Simulation summary

TaVN2 (P-6m2), (11-20) surface, 5.7 Å film
functional: GGA-PBEsol
remark: doubtful: it includes the strain energy of another functional's geometry
surface energy σ: 3.37 J m⁻²

PtBi2 (platinum dibismuthide) (I4/mmm)
functional: GGA-PBE
C13: 36.85 GPa
C33: 58.01 GPa
C44: 15.06 GPa
Poisson's ratio (Hill): 0.372
longitudinal wave speed cL in a polycrystal: 2.307 km/s
S-wave velocity of the polycrystalline material: 1.043 km/s

ordered Zr0.5Ti0.5PCl (Pm)
functional: HSE
calculated energy gap: 2.19 eV

InAlSb2 (R3m), (11-20) surface, 4.5 Å film
functional: HSE06@PBE
ionisation energy: 5.29 eV

ThPt2 (Fd-3m), neutral vacancy on the Th sublattice, platinum-rich, 24 atoms/cell
functional: GGA-PBEsol
E_f: -2.58 eV

ordered Hf0.75Zr0.25S3, two-dimensional (2D) nanosheet
functional: GGA-PBE
ionisation energy: 5.92 eV

ordered Mg0.5Zn0.5SnO3 (R3)
functional: rigid-ion Morse (force field)
volume: 11.3 Å3/atom

2H-molybdenum ditelluride (P6_3/mmc), S substituting for Te, 1 in every 16 substituted
functional: PBE0@PBE
calculated largest eigenvalue gap in the neighborhood of the Fermi level: 1.712 eV
calculated gap between the highest occupied and lowest unoccupied levels: 1.712 eV
lab value: undoped MoTe2 (2H, P63/mmc): band gap 0.88 eV (300 K, infrared measurement at ambient conditions)

Cd2HgSeTe2 (P3m1)
functional: Stillinger-Weber (force field)
Voigt–Reuss–Hill shear modulus: 19.66 GPa
VRH Young's modulus: 51.52 GPa
C11: 74.26 GPa
C12: 32.88 GPa
C13: 29.37 GPa
C33: 75.76 GPa

NiGaS2Br2 (Pmm2)
functional: r²SCAN
remark: doubtful
net magnetic moment μ: 0.04 μB/atom

Pt3Ni4 (C2/m)
functional: MEAM (force field)
K0: 221 GPa

NaTlIn2C2 (P-6m2), Cd substituting for Tl, 1 in 4
functional: WC
remark: doubtful: it includes the strain energy of another functional's geometry
energy of substitution: 0.64 eV

ordered In0.5Ga0.5P0.5As0.5(010) slab (Cm), 4.1-Å-thick slab
functional: r²SCAN
surface energy σ: 0.49 J m⁻²

Na2LiCo3O6(100) slab (C2/m), 6.3-Å-thick slab
functional: GGA-PBE
surface energy σ: 0.70 J m⁻²

CdTeMoO6 (P-42_1m), two-dimensional (2D) nanosheet, 1L nanosheet
functional: HSE06@PBE
E_vac − E_CBM: 4.32 eV

SrPbTe2(11-20) slab (R-3m), 7.1-Å-thick slab
functional: GGA-PBEsol
calculated energy gap: 0.52 eV

Sn3Ge2Si (P3m1)
functional: PET-OMAD-S (machine-learned potential)
E_f: 0.06 eV per atom

Ta3MoW2N6 (P3)
functional: GGA-PBEsol
mixing energy relative to TaMoN2 and TaWN2 in the P-6 structure: -1.753 meV per atom

Nb2CS2, P substituting for S in a sheet, 25% P-doped
functional: r²SCAN
remark: doubtful
work function φ: 6.07 eV

MnFePtNi (P4mm), neutral vacancy on the Pt sublattice, relative to the pure elements, supercell of 32 atoms
functional: PET-OMat-S (machine-learned potential)
E_f: 2.29 eV

PdNiGeSi(010) slab (Pmc2_1), 17.7-Å-thick slab
functional: DFT-LDA
work function φ: 4.63 eV

wurtzite AlAs (P63mc), (11-20) surface, 6.0 Å film
functional: GGA-PBEsol
mean nearest-neighbor separation: 2.434 Å
film thickness (nucleus to nucleus): 4.440 Å
smallest interatomic separation: 2.410 Å

Pb3CdSn2Te4Se2 (Cmmm)
functional: GGA-PBEsol
mean separation ⟨d⟩ between selenium and its 6 closest neighbors: 3.094 Å

Ti3VO8 (P1), neutral vacancy on the O sublattice (site 7 of 8), relative to the pure elements, supercell of 36 atoms
functional: GGA-PBEsol
E_f: 4.90 eV

TiZnTe4(100) slab (P2/m), 11.8-Å-thick slab
functional: GGA-PBEsol
mean nearest-neighbor separation: 2.724 Å
film thickness (nucleus to nucleus): 9.438 Å
smallest interatomic separation: 2.667 Å

HfSnS4 (I41/a), (110) surface, 6.6 Å film
functional: WC
remark: doubtful: the gap is so narrow that the bands may be crossed or inverted
calculated Eg^dir: 0.026 eV

lithium-intercalated graphite (LiC6)
functional: DFT-LDA
DOS near EF (about ±0.2 eV): 0.159 states/eV per atom

ordered WS0.5Se1.5 (P2/m), two-dimensional (2D) nanosheet, 1L nanosheet
functional: r²SCAN
remark: doubtful
E_vac − E_CBM: 3.77 eV

ordered Sc1.5Al0.5YN3 (C2)
functional: GGA-PBE
calculated energy gap: 0.51 eV

ordered Mg0.5Zn0.5O (P3m1)
functional: GGA-PBE
lattice constant a: 3.300 Å
lattice constant c: 5.208 Å

zinc blende scandium nitride(110) slab, 8.6-Å-thick slab
functional: HSE
calculated energy gap: 2.29 eV
lab value: bulk ScN (Fm-3m): band gap 0.9 eV

ferroelectric lithium tantalate, neutral O self-interstitial, relative to the pure elements, supercell of 40 atoms
functional: GGA-PBEsol
E_f: 1.60 eV